K2Pt(CN)4 (Pccn): theory against experiment

Volume. Experiment gives 19.88 Å³/atom (diffraction). Calculations give 19.82 Å³/atom with DFT (r2SCAN), 18.75 Å³/atom with r2SCAN+rVV10 and 21.07 Å³/atom with hybrid DFT (HSE06).